First-principles data

PtAgCu (Imm2), at p = 3 GPa
functional: PBEsol
volume: 14 Å³/atom

Pb2RuHfO6 (I4/m)
functional: PBEsol
net magnetic moment: 0.2 μB/atom

NiPt (P-6m2)
functional: LDA
net magnetic moment: 0.5 μB/atom
observed: Ni0.5Pt0.5 (alloy, Fm-3m): saturation moment per atom = 0.22 μB (average moment per atom)

Ni2GeSi (Pmn21), +1.5% uniaxial deformation along [001]
functional: PBEsol
longest distance from Ni to its first shell of neighbours: 2.837 Å
mean transverse strain: -0.512 %

GeSi3C4 (Pmm2)
functional: LAK
calculated band gap: 0.0 eV

Nb3CS2 (P-3m1), at p = 3 GPa
functional: PBEsol
density of states within about 0.4 eV of the Fermi level: 0.696 states/eV per atom

YMnSi (P4/nmm)
functional: PET-OMat-S (machine-learned potential)
volume: 18 Å³/atom

Ge2O3H2 (R-3), strained +2.25% in shear between [11-20] and [1-100]
functional: rev-vdW-DF2
calculated band gap: 4.2 eV

TaW3S7Se (P3m1), +1.5% biaxial strain in the (0001) plane
functional: PBE+D3(BJ)
calculated band gap: 0.0 eV

Al2B3Sb5 (R3m)
functional: r²SCAN
density of states within about 0.2 eV of the Fermi level: 0.038 states/eV per atom

Hf4CN3 (Pm-3m)
functional: PET-OMat-S (machine-learned potential)
longitudinal speed of sound in a polycrystal: 5.880 km/s
transverse speed of sound in a polycrystal: 3.435 km/s
elastic Debye temperature: 497.1 K

Fe2CoBO5 (P-1)
functional: PBE+U
net magnetic moment: 0.7 μB/atom

Co4OsN4 (P-43m)
functional: PBEsol
formation energy: 0.3 eV/atom

NiAg2Al5 (Pmm2)
functional: PET-OMat-S (machine-learned potential)
volume: 16 Å³/atom

ScPdZn (Cmcm)
functional: PBEsol
density of states within about 0.2 eV of the Fermi level: 0.593 states/eV per atom

ZnGeN2 (R3m)
functional: MACE-MPA-0 (machine-learned potential)
elastic constant C44: 63.14 GPa

Mn6IrNi (P4/mmm)
functional: PBEsol
spin polarisation near the Fermi level: 3.76 %

MgZn3Cd2O6 (Cm), biaxial ε∥ = +2%, (100) plane
functional: PW91
mean electron effective mass: 0.13 m_e

Ca3BaS (Pm-3m)
functional: PBE
density of states within about 0.2 eV of the Fermi level: 0.964 states/eV per atom
shear modulus (Hill average): 8.48 GPa
Young's modulus (Hill average): 22.61 GPa
elastic constant C11: 34.37 GPa
elastic constant C12: 16.79 GPa
elastic constant C44: 8.27 GPa

TiMoS4 (P-6m2)
functional: LDA
density of states at the Fermi level: 0.283 states/eV per atom

Al3AsSb2 (P3m1), -3% uniaxial deformation along [11-20]
functional: PBE
energy relative to the unstrained cell: 6.929 meV/atom
uniaxial stress, positive in tension: -2.661 GPa

In4Se3S (P3m1)
functional: PBE+D3(BJ)
formation energy: -0.5 eV/atom

TiReS2Se2 (P3m1)
functional: LDA
volume: 18 Å³/atom

K2TaNbO6 (P4mm), +0.8% biaxial strain in the (001) plane
functional: PET-MAD-S 1.6+D3(BJ) (machine-learned potential)
volume: 13 Å³/atom